{"compound": "ordered Sn₀.₅Ge₀.₅O₂", "space_group": "Cmmm, #65", "system": "+2% uniaxial deformation along [001]", "method": "PET-MAD-S 1.6 (machine-learned potential)", "average volume per atom [A^3/atom]": 10.8}
{"compound": "CdHgSeTe", "space_group": "R3m", "system": "+0.5% uniaxial strain along [0001]", "method": "LDA", "average volume per atom [A^3/atom]": 30.8}
{"compound": "GaAl₆SbAs₆", "space_group": "Cm, #8", "method": "rSCAN", "remark": "doubtful", "CBM effective mass [m₀]": 0.32}
{"compound": "WTi₃O₈ (tungsten titanium oxide)", "space_group": "P2/m, #10", "method": "PBE", "remark": "doubtful: it includes the strain energy of another functional's geometry", "ΔEf [eV/atom]": -2.69}
{"compound": "SnSSe", "system": "2D sheet", "method": "LDA", "IP [eV]": 6.28}
{"compound": "ordered AlP₀.₇₅As₀.₂₅", "space_group": "Amm2, #38", "method": "GFN1-xTB (tight binding)", "bulk modulus K [GPa]": 69}
{"compound": "CoPtFe2", "space_group": "P2/m", "method": "MACE-MPA-0 (machine-learned potential)", "lowest ω_opt(Γ) (< 0 if imaginary) [1/cm]": 55.87}
{"compound": "Sr₄Sb₂O", "space_group": "I4/mmm, #139", "system": "at the lattice parameters of Ba₄Sb₂O", "method": "PBE", "theoretical lowest direct band-gap energy E_dir [eV]": 1.052}
{"compound": "TaNbC (tantalum niobium carbide)", "space_group": "P3m1, #156", "system": "+3% equibiaxial strain in (112̄0)", "method": "LDA", "DOS at the Fermi level [states/eV per atom]": 0.250, "strain energy per atom [meV/atom]": 37.05, "mean in-plane stress (negative in compression) [GPa]": 14.20}
{"compound": "trigonal Te", "space_group": "P3₁21, #152", "method": "r²SCAN+D3(BJ)", "average volume per atom [A^3/atom]": 34.1, "experiment": "volume = 33.94 Å³/atom (diffraction)"}
{"compound": "ordered W₀.₅Mo₀.₅Se₂", "system": "2D sheet, uniaxial strain εyy = +0.75%, y in-plane and ⊥ shortest lattice vector", "method": "PBEsol", "IP [eV]": 5.26}
{"compound": "CeLaOs₄ intermetallic", "space_group": "F4̄3m, #216", "method": "PBEsol", "average volume per atom [A^3/atom]": 18.3}
{"compound": "ordered Sn₀.₅Si₀.₅C", "space_group": "P4̄m2, #115", "system": "at the lattice parameters of TiSiC₂", "method": "SevenNet-0 (machine-learned potential)", "remark": "without LO-TO splitting", "ω_max(Γ) [1/cm]": 831}
{"compound": "VHfTa₂Si₂ (vanadium hafnium tantalum silicide)", "space_group": "Amm2, #38", "system": "under 6 GPa pressure", "method": "r2SCAN", "theoretical energy band gap [eV]": 0.00}
{"compound": "SrTiO₃ (strontium titanium oxide)", "space_group": "P4mm, #99", "system": "-0.8% equibiaxial strain in (001)", "method": "PBEsol", "strain energy per atom [meV/atom]": 1.676, "mean in-plane stress (negative in compression) [GPa]": -2.819}
{"compound": "Ru₇Rh₃ intermetallic", "space_group": "P3m1, #156", "method": "PBE", "N(E) within ~0.2 eV of EF [states/eV per atom]": 0.969}
{"compound": "YRu₂P₂ (yttrium ruthenium phosphide)", "space_group": "I4/mmm, #139", "system": "uniaxial [001] strain of +2%, laterally clamped", "method": "r²SCAN+SOC", "N(E) within ~0.2 eV of EF [states/eV per atom]": 0.345, "strain energy per atom [meV/atom]": 4.087, "uniaxial stress σ (positive in tension) [GPa]": 4.023}
{"compound": "HgSb₃ (mercury antimonide)", "space_group": "Pm3̄m, #221", "system": "at the lattice parameters of HgBi₃", "method": "MACE-MPA-0 (machine-learned potential)", "lowest ω_opt(Γ) (< 0 if imaginary) [1/cm]": -106.0}
{"compound": "Zn4InAlO7", "space_group": "P63/mmc", "method": "r2SCAN", "ΔEf [eV/atom]": -1.99}
{"compound": "Ca2VGeO6", "space_group": "P4/mmm", "method": "PBEsol", "theoretical energy band gap [eV]": 0.00}
{"compound": "Cu₂NbN₂Br", "space_group": "P6̄m2, #187", "system": "+4.5% equibiaxial strain in (101̄0)", "method": "LDA", "average volume per atom [A^3/atom]": 13.3}
{"compound": "ordered Ti₀.₅Zr₀.₅O₂", "space_group": "Pmn2₁, #31", "method": "SevenNet-l3i5 (machine-learned potential)", "ΔEf [eV/atom]": -3.12, "experiment": "ZrTiO4 (Pbcn): formation enthalpy = -2024.1 kJ/mol (298 K)"}
{"compound": "Mg7V", "space_group": "I4/mmm", "system": "+1.2% biaxial strain in the (110) plane", "method": "PBE", "strain component in the direction normal to (110) [%]": -1.526}
{"compound": "In4AlAs5", "space_group": "R3m", "system": "+3% shear strain between [0001] and [1-100]", "method": "PBEsol", "theoretical energy band gap [eV]": 0.00}
{"compound": "SnZnS₂ (tin zinc sulfide)", "space_group": "Pm, #6", "system": "-3% equibiaxial strain in (010)", "method": "rev-vdW-DF2", "distance from S to its farthest first-shell neighbor [Å]": 2.301, "strain component in the direction normal to (010) [%]": 1.465}
{"compound": "HfTi₆N₇ (hafnium titanium nitride)", "space_group": "I4/mmm, #139", "method": "PET-OMat-S (machine-learned potential)", "remark": "without LO-TO splitting", "ω_max(Γ) [1/cm]": 603}
{"compound": "B₂NAs", "space_group": "P6̄m2, #187", "method": "rev-vdW-DF2", "calculated density [g/cm^3]": 3.422, "mean nearest-neighbour (NN) spacing [Å]": 1.764, "a [Å]": 3.055, "mean bond length between the As site and its 3 nearest neighbours [Å]": 1.764}
{"compound": "1T-HfSe₂", "space_group": "P3̄m1, #164", "system": "+3% biaxial strain parallel to (0001), zero out-of-plane strain", "method": "LDA", "remark": "without LO-TO splitting", "ω_max(Γ) [1/cm]": 205}
{"compound": "beta-GaN", "method": "PET-MAD-S 1.6 (machine-learned potential)", "average volume per atom [A^3/atom]": 11.4, "experiment": "GaN (P63mc): volume = 11.52 Å³/atom (diffraction)"}
{"compound": "ordered NbAs₀.₅P₀.₅", "space_group": "Imm2, #44", "system": "+0.75% uniaxial deformation along [001]", "method": "PBE", "strain energy per atom [meV/atom]": 0.582, "uniaxial stress σ (positive in tension) [GPa]": 1.282}
{"compound": "Li₂SbPO₆", "space_group": "R3̄, #148", "method": "r²SCAN+rVV10", "average volume per atom [A^3/atom]": 8.6}
{"compound": "SnSi₂O₆", "space_group": "C2, #5", "system": "-3% uniaxial deformation along [100]", "method": "rigid-ion Morse (force field)", "remark": "without LO-TO splitting", "ω_max(Γ) [1/cm]": 1011}